First-principles data

formula & space group & case & functional & remark & result & observed \\
\hline
rhombohedral Ag$_{2}$Cl$_{6}$Sn & No. 148 & - & vdW-DF3-opt1 & - & enthalpy of formation -0.9 eV per atom & - \\
cubic Ag$_{3}$AsSe$_{4}$ & No. 215 & -2.4% (111) biaxial strain & PBEsol & - & DOS within ~0.2 eV of E$_{F}$ 0.470 states/eV per atom; E(ε) − E(0) 6.412 meV atom⁻¹; mean in-plane stress σ$_{∥}$ (positive = tensile) -1.655 GPa & - \\
cubic Ni$_{2}$Ta & No. 227 & - & PET-OMat-S (machine-learned potential) & - & enthalpy of formation -0.2 eV per atom & - \\
cubic GaOSr$_{3}$ & No. 221 & - & r2SCAN & - & ρ 4.309 g/cm^3; average nearest-neighbour interatomic distance 2.773 Å; a-axis length 5.121 Å; average distance from the Sr site to its 2 nearest neighbors 2.561 Å & - \\
Ag & R-3m & - & PBEsol & - & DOS within ~0.2 eV of E$_{F}$ 0.280 states/eV per atom; direction-averaged ω$_{p}$ 8.961 eV; in-plane Drude plasma frequency 8.931 eV; intraband plasma energy for polarisation parallel to the c axis 9.020 eV; ⟨ρλ⟩ (orientational average) 8.426 10⁻¹⁶ Ω m²; basal-plane ρλ 8.266 10⁻¹⁶ Ω m² & Ag (Fm-3m): plasma energy 9.2 eV (Drude plasma energy), plasma energy 9.1 eV (300 K, infrared Drude fit), plasma energy 9 eV (approximate, Drude plasma energy) \\
orthorhombic AsIn$_{4}$P$_{3}$ & No. 38 & - & optPBE-vdW & - & enthalpy of formation -0.2 eV per atom & - \\
TaNO & C2/m & - & PBEsol & without LO-TO splitting & maximum zone-center phonon frequency (no LO-TO splitting) 953 cm-1 & TaNO (P21/c): highest zone-centre phonon 835 cm⁻¹ (powder, Raman at ambient conditions) \\
cubic HgRb$_{2}$Te & No. 225 & - & PBEsol & - & compression modulus 16 GPa & - \\
rhombohedral AlTe (aluminium monotelluride) & No. 166 & C2/m symmetry prior to optimization & HSE06+D3(BJ) & - & theoretical bandgap energy 1.6 eV & - \\
orthorhombic ClF$_{3}$Hg$_{2}$Tl$_{4}$ & No. 21 & - & HSE06 & - & theoretical bandgap energy 2.1 eV & - \\
SiC & P42/mnm & +1.6% biaxial strain in the (001) plane & GFN1-xTB (tight binding) & - & V/N 12 Å³ per atom & unstrained SiC (R3m): volume 10.35 Å³/atom (diffraction) \\
rhombohedral CaF$_{6}$Ge & No. 148 & - & HSE06 & - & theoretical min. direct gap 9.027 eV & - \\
monoclinic Al$_{2}$As$_{2}$Ga$_{2}$SeSn & No. 5 & - & PET-MAD-S 1.6 (machine-learned potential) & - & V/N 25 Å³ per atom & - \\
trigonal Cs$_{2}$PbCl$_{6}$ (caesium hexachloroplumbate(IV)) & No. 164 & - & HISS+SOC & - & lowest zone-center optical phonon frequency (negative if imaginary) 36.43 cm-1 & - \\
tetragonal BaGa$_{2}$Mg$_{4}$Pb & No. 123 & - & vdW-DF3-opt1 & - & V/N 26 Å³ per atom & - \\
monoclinic GeHf$_{2}$S$_{4}$Se$_{2}$ & No. 8 & uniaxial [010] strain of -1.5% & rVV10 & - & V/N 24 Å³ per atom & - \\
rhombohedral Ba$_{3}$O$_{8}$Sb$_{2}$ & No. 166 & +2.4% (0001) biaxial strain & PET-OMat-S (machine-learned potential) & - & V/N 19 Å³ per atom & - \\
MgZn5S3Te3 & P3m1 & - & LDA & doubtful: it includes the strain energy of another functional's geometry & enthalpy of formation -0.6 eV per atom & - \\
cubic PRhS & No. 198 & - & r2SCAN & - & V/N 15 Å³ per atom & - \\
orthorhombic GaVO$_{4}$ (gallium orthovanadate) & No. 63 & - & PBEsol & - & compression modulus 104 GPa & - \\
chalcopyrite copper aluminum selenide & - & +2% (100) biaxial strain & PBEsol & - & E(ε) − E(0) 4.373 meV atom⁻¹; mean in-plane stress σ$_{∥}$ (positive = tensile) 1.627 GPa & - \\
Li2MgZrSe4 & P2/m & - & HSE06 & - & electron effective mass 0.43 m₀ & - \\
monoclinic SrGe (strontium monogermanide) & No. 11 & - & PBEsol & - & DOS within ~0.4 eV of E$_{F}$ 0.426 states/eV per atom & - \\
HfPb2GeO8 & Cmm2 & on the lattice of HfSn2GeO8 & MGGAC & - & theoretical min. direct gap 1.965 eV & - \\
tetragonal Co$_{2}$Cu$_{2}$NiPt & No. 123 & - & PBEsol & - & total magnetic moment per atom 0.7 Bohr magnetons per atom & - \\
tetragonal Ca$_{2}$SiTe$_{4}$ & No. 121 & - & PBEsol & - & lowest zone-center optical phonon frequency (negative if imaginary) 20.06 cm-1; relative permittivity ε$_{r}$ (electronic contribution, averaged over directions) 5.662; n$_{avg}$ (long-wavelength limit, mean over directions) 2.380 & - \\
Li4SrSb2 & R-3m & - & PBEsol & - & compression modulus 32 GPa & - \\
hexagonal AsC$_{2}$Hf$_{4}$Sn & No. 187 & - & r2SCAN & - & DOS within ~0.2 eV of E$_{F}$ 0.243 states/eV per atom & - \\
tetragonal Ni$_{7}$PdSi$_{4}$ & No. 121 & - & PBEsol & - & V/N 12 Å³ per atom & - \\
HfIr2In & Fm-3m & - & r2SCAN+rVV10 & - & DOS within ~0.2 eV of E$_{F}$ 0.910 states/eV per atom; mean Fermi velocity ⟨v$_{F}$⟩ 3.312 10⁵ m/s & - \\
trigonal Ba$_{3}$OSe$_{2}$ & No. 164 & - & MACE-MPA-0 (machine-learned potential) & - & Hill shear modulus 15.31 GPa; Young's modulus (Voigt–Reuss–Hill average) 40.66 GPa; c$_{11}$ 56.72 GPa; c$_{12}$ 38.76 GPa; c$_{13}$ 25.47 GPa; c$_{33}$ 62.65 GPa & - \\
monoclinic AgInSeTe & No. 9 & - & r2SCAN+rVV10 & doubtful: it includes the strain energy of another functional's geometry & enthalpy of formation -0.4 eV per atom & - \\